Simulation summary

Crystal; Symmetry; Method; Theoretical band gap [eV]; measured
barium yttrium oxide Ba₂Y₂O₅; C2/m; evGW0; 5.05; -
rhombohedral double perovskite Ba₂BiSbO₆; -; HSE06; 2.88; -
sodium cadmium indium telluride NaCd₂InTe₄; I4̄2m; HSE06; 1.76; -
TlPt2S3; P-3m1; HSE06; 1.77; -
Na₅Gd₄Si₄O₁₆F; I4̄; r2SCAN; 5.12; -
KSbSe₂; P1̄; DD-RSH-CAM with spin-orbit coupling; 2.38; -
Ga3AlO6; P-1; HSE06; 4.63; Al0.5Ga1.5O3 (alloy, monoclinic beta, C2/m): band gap = 5.15 eV (film, XPS energy loss onset)
calcium tin oxide CaSn₂O₃; Pnma; DD-r²SCANH with spin-orbit coupling; 2.01; -
BeGeN₂; I4̄2d; HSE06; 4.46; BeGeN2 (Pmc21): band gap = 4.9 eV (powder, diffuse reflectance)
gadolinium yttrium oxide Gd₅Y₃O₁₂; I2₁2₁2₁; r²SCAN+rVV10; 4.05; -
potassium lead mercury chloride K₈Pb₃HgCl₁₆; C2/m; DD-r²SCANH with spin-orbit coupling; 5.32; -
lanthanum magnesium aluminum oxide LaMgAl₃O₇; Cmm2; DD-r²SCANH with spin-orbit coupling; 7.25; -
bismuth tantalum oxide BiTa₃O₉; P2₁/m; HSE06; 4.28; -
ordered InAs₀.₇₅P₀.₂₅; P4̄3m; HSE06; 0.66; -
BaSiN₂; Cmce; evGW0; 4.78; optical gap = 4.1 eV (roughly, at an unstated temperature)
Sc-Zr-In compound ScZr₂In; P4/mmm; PBEsol; 0.00; -